[PBEsol] AlB2-type zirconium boride: average volume per atom = 10 Å3/atom; vs experimental value: volume 10.18 Å³/atom (diffraction)